Simulation summary

* CuInSe2 (No. 166), -1.5% biaxial strain in the (0001) plane: HSE06 volume 20 Å³/atom; vs experimental value: unstrained CuInSe2 (I-42d): volume = 24.29 Å³/atom (diffraction)
* Cu2HgSiSe2Te2 (No. 5): PBEsol volume 25 Å³/atom
* CaCo2Si2 (No. 139): r2SCAN volume 15 Å³/atom
* CsCl-type LaIn (Pm-3m): WC formation energy -0.5 eV/atom
* Ba2TaPbO6 (No. 123): PBEsol formation energy -2.5 eV/atom
* Cr2Al (No. 164), spins parallel: OFR2 calculated band gap 0.0 eV
* Sr2CaMgCu4Sb4 (No. 12): r2SCAN mean distance from the Sb site to its 3 nearest neighbours 2.583 Å
* CH4N2Te (No. 62): PBE0 calculated smallest direct gap 4.393 eV